Simulation summary

NiAl3 (space group R-3m) | DFT (PBEsol) | N(E) within ~0.2 eV of E$_F$ 0.313 states/eV per atom | Fermi velocity averaged over the Fermi surface 6.884 10⁵ m/s
Co4AgCu3 (space group I4/mmm) | r2SCAN+rVV10 | N(E) within ~0.2 eV of E$_F$ 0.472 states/eV per atom | DOS spin polarization near E$_F$ -45.07 % | maximum local spin moment 1.966 Bohr magnetons
NbTaCN (space group Pmm2, No. 25), uniaxial [010] strain of +2% | DFT (PBEsol) | N(E) within ~0.2 eV of E$_F$ 0.547 states/eV per atom
SnTiS$_2$Se$_2$, 2D form, fixed HfSnS$_2$Se$_2$ cell | DFT-LDA | N(E) within ~0.2 eV of E$_F$ 0.306 states/eV per atom
NbMnO$_2$S$_2$ (space group Pm, No. 6), at a pressure of 8 GPa | DFT (PBEsol) | N(E) within ~0.2 eV of E$_F$ 0.542 states/eV per atom | DOS spin polarization near E$_F$ -15.75 % | maximum local spin moment 2.560 Bohr magnetons
MoZrGeSi$_3$ (space group Amm2, No. 38), fixed WMoGeSi$_3$ cell | DFT (PBE) | N(E) within ~0.2 eV of E$_F$ 0.378 states/eV per atom
Mo$_2$SrBaO$_6$ (space group P4/mmm, No. 123) | DFT (PBEsol) (remark: doubtful) | N(E) within ~0.2 eV of E$_F$ 0.353 states/eV per atom
LaBi2TiO6 (space group P3m1) | r2SCAN+rVV10 | N(E) within ~0.2 eV of E$_F$ 0.298 states/eV per atom | DOS spin polarization near E$_F$ 93.81 % | maximum local spin moment 0.888 Bohr magnetons
W$_3$Al$_2$ (space group C2/m, No. 12), fixed Ti$_2$W$_3$ cell | DFT (PBEsol) | N(E) within ~0.2 eV of E$_F$ 0.403 states/eV per atom
CoIrNi2Si4 (space group Pm) | DFT (PBE) | N(E) within ~0.2 eV of E$_F$ 0.368 states/eV per atom
PdPt$_5$Ge$_2$Si (space group Amm2, No. 38), at a pressure of 9 GPa | r2SCAN meta-GGA | N(E) within ~0.2 eV of E$_F$ 0.201 states/eV per atom
Ti$_2$GeSi$_3$ (space group C2, No. 5), biaxial ε$_∥$ = -1.5%, (001) plane | vdW-DF-cx | N(E) within ~0.2 eV of E$_F$ 0.366 states/eV per atom
L12 YAl3 (space group Pm-3m) | DFT (PBEsol) | N(E) within ~0.2 eV of E$_F$ 0.317 states/eV per atom | Fermi velocity averaged over the Fermi surface 7.772 10⁵ m/s
ZrSSe (space group P6$_3$mc, No. 186), fixed MoSSe cell | PBE+D3(BJ) | N(E) within ~0.2 eV of E$_F$ 0.732 states/eV per atom
NbTiO$_4$ (space group P$\bar{4}$m2, No. 115), at a pressure of 6 GPa | r2SCAN+rVV10 | N(E) within ~0.2 eV of E$_F$ 0.610 states/eV per atom | DOS spin polarization near E$_F$ 98.20 % | maximum local spin moment 0.520 Bohr magnetons
Pt$_2$Pb$_3$S$_4$Se (space group Cm, No. 8) | DFT (PBE) | N(E) within ~0.2 eV of E$_F$ 0.402 states/eV per atom
HfNbPb$_2$O$_6$ (space group P4/mmm, No. 123) | optB86b-vdW | N(E) within ~0.2 eV of E$_F$ 0.391 states/eV per atom
Al$_2$SrSi$_2$ (space group P$\bar{3}$m1, No. 164), biaxial ε$_∥$ = -3%, (0001) plane | DFT (PBE) | N(E) within ~0.2 eV of E$_F$ 0.131 states/eV per atom | total energy per atom referenced to zero strain 20.32 meV atom⁻¹ | average in-plane normal stress (+ tensile, − compressive) -5.046 GPa
B1 YS | DFT (PBEsol) | N(E) within ~0.2 eV of E$_F$ 0.434 states/eV per atom | Fermi velocity averaged over the Fermi surface 9.156 10⁵ m/s | G$_{VRH}$ 49.95 GPa | modulus of elasticity (Hill average) 129.3 GPa | elastic constant C$_{11}$ 264.2 GPa | elastic constant C$_{12}$ 24.94 GPa [experiment: shear modulus = 48.88 GPa (single crystal, isotropic average of ultrasonic single-crystal elastic constants), Young's modulus = 125.5 GPa (single crystal, isotropic average of ultrasonic single-crystal elastic constants), C11 = 250 GPa, C12 = 20 GPa]
Pt2Mo-type VNi2 (space group Immm), +4.5% uniaxial strain along [100], other dimensions held | DFT-LDA | N(E) within ~0.2 eV of E$_F$ 0.933 states/eV per atom | Fermi velocity averaged over the Fermi surface 3.125 10⁵ m/s
TiCuPbO$_4$ (space group I4mm, No. 107) | DFT (PBE) | N(E) within ~0.2 eV of E$_F$ 0.157 states/eV per atom
Cu$_2$Se (space group Cmcm, No. 63), fixed Cu$_2$S cell | revPBE | N(E) within ~0.2 eV of E$_F$ 0.070 states/eV per atom
Ti$_4$HfC$_2$N$_3$ (space group R3m, No. 160), biaxial ε$_∥$ = +1%, (0001) plane | vdW-DF2 | N(E) within ~0.2 eV of E$_F$ 0.310 states/eV per atom
RuSi (space group P63/mmc) | DFT (PBE) | N(E) within ~0.2 eV of E$_F$ 0.536 states/eV per atom | Fermi velocity averaged over the Fermi surface 2.294 10⁵ m/s | energy per atom referenced to the P213 structure 239.8 meV atom⁻¹